Simulation summary

Crystal  Space group  Case  Method  Remark  Result  expt.
ordered W₀.₂₅Mo₀.₇₅Te₂  Imm2  under uniaxial strain of +2.4% in the [010] direction, other dimensions fixed  rev-vdW-DF2  doubtful  CBM effective mass 0.49 m0  -
Ca6N2SbAs  Fm-3m  +2.4% biaxial strain in the (110) plane  HSE06@PBE  -  theoretical E_g^dir 1.501 eV  -
ordered Cd₀.₅Zn₀.₅S₀.₅Se₀.₅  P3m1  -2.4% uniaxial deformation along [0001]  Stillinger-Weber (force field)  -  volume per atom 23.5 Å³/atom  -
ordered In₀.₅Ga₀.₅As₀.₅Sb₀.₅  Pmm2  biaxially strained by +2.4% in the (100) plane  r2SCAN meta-GGA  -  energy difference ΔE with respect to the unstrained lattice 11.87 meV per atom; mean in-plane stress σ_∥ (positive = tensile) 2.679 GPa  -
antifluorite Li₂Te  Fm3̄m  -  PET-MAD-S 1.6 (machine-learned potential)  -  volume per atom 22.8 Å³/atom  volume 22.93 Å³/atom (diffraction)
Al₂PBi  R3̄m  biaxially strained by +2.4% in the (0001) plane  PET-MAD-S 1.6 (machine-learned potential)  -  energy difference ΔE with respect to the unstrained lattice 11.01 meV per atom; mean in-plane stress σ_∥ (positive = tensile) 3.428 GPa  -
TiS₂  P3̄m1  +2.4% biaxial strain in (0001), no Poisson relaxation  PBE+D3(BJ)  without LO-TO splitting  highest phonon wavenumber at q = 0 (without LO–TO splitting) 359 cm^-1  -
InAlS₃  P6₃/mmc  -  PET-OMAD-S (machine-learned potential)  -  G_VRH 30.24 GPa; Young's modulus (Voigt–Reuss–Hill average) 80.83 GPa; single-crystal elastic constant C11 115.4 GPa; single-crystal elastic constant C12 82.98 GPa; single-crystal elastic constant C13 48.26 GPa; single-crystal elastic constant C33 151.8 GPa  -
Al2B4N5As  Cm  -  rVV10  -  formation energy from the elements -0.78 eV atom⁻¹  -
GaSe  -  sheet  r²SCAN+SOC  -  CBM effective mass 0.17 m0  -
ScSbSe₂Te  P2/m  -  HSE06 hybrid DFT  -  theoretical E_g^dir 1.486 eV  -
Hf₂Ta₃N₅  R3̄m  at the lattice parameters of Hf₂W₃N₅  LAK  -  mean density of states in a window of roughly ±0.2 eV centred on E_F 0.340 states/eV per atom  -
B2 AuZn  Pm3̄m  biaxially strained by +2% in the (001) plane  DFT (PBEsol)  -  mean density of states in a window of roughly ±0.2 eV centred on E_F 0.236 states/eV per atom; avg. Fermi velocity v_F 14.56 10⁵ m/s; mean in-plane stress σ_∥ (positive = tensile) 0.291 GPa  -
cotunnite-type CaH₂  Pnma  -  DFT (PBEsol)  -  lowest zone-center optical phonon frequency (negative if imaginary) 127.1 cm^-1; one-third of the trace of the high-frequency dielectric tensor 4.686  -
ordered WS₁.₅Se₀.₅  P6̄m2  P6̄m2 ordering, 15% unlike pairs  r²SCAN+D3(BJ)  -  density 8.088 g/cm3; avg. NN distance r_NN 2.437 Å; unit-cell parameter a 3.199 Å; unit cell dimension c 25.15 Å  -
HfTiS6  -  sheet  DFT (PBEsol)  -  unit-cell parameter a 3.476 Å; b 4.972 Å; avg. NN distance r_NN 2.295 Å; thickness between the outermost atoms 5.745 Å; d_min(Ti–first shell) 2.480 Å; maximum first-shell Ti–neighbour separation r_max 2.627 Å  -
TiGe  P4/nmm  -  DFT (PBEsol)  -  formation energy from the elements -0.50 eV atom⁻¹  -
ScB₃As₄  Imm2  at p = 3 GPa  rVV10  -  mean density of states in a window of roughly ±0.2 eV centred on E_F 0.546 states/eV per atom  -
wurtzite InP  -  +2.4% uniaxial deformation along [0001]  PW91  -  theoretical E_g^dir 0.491 eV  InP (P63mc): band gap 1.42 eV (nanostructure, 300 K, photoluminescence)
WMoO6  Pmm2  -  MS2  doubtful  hole conductivity effective mass (directional harmonic mean) 1.642 m0  -
ordered CuGa₀.₅Al₀.₅O₂  P2/m  -  DFT (PBEsol)  -  CBM effective mass 0.57 m0  -
ordered Cd₀.₅Zn₀.₅S  P4̄m2  -  PET-OMat-S (machine-learned potential)  without LO-TO splitting  highest phonon wavenumber at q = 0 (without LO–TO splitting) 291 cm^-1  -
β-GaS  P6₃/mmc  biaxially strained by +2% in the (0001) plane  PBE+D3(BJ)  -  unit-cell parameter a 3.678 Å; unit cell dimension c 15.28 Å; density 3.776 g/cm3; avg. NN distance r_NN 2.375 Å; d_min(Ga–first shell) 2.375 Å; maximum first-shell Ga–neighbour separation r_max 2.457 Å  unstrained GaS (2H hexagonal (beta), P63/mmc): a = 3.587, c = 15.504 Å (X-ray diffraction); unstrained GaS (hexagonal (lamellar), P63/mmc): density 3.86 g/cm³
FeCoB2  Pmn21  -  PET-OMat-S (machine-learned potential)  -  G_VRH 139.8 GPa; Young's modulus (Voigt–Reuss–Hill average) 358.7 GPa  -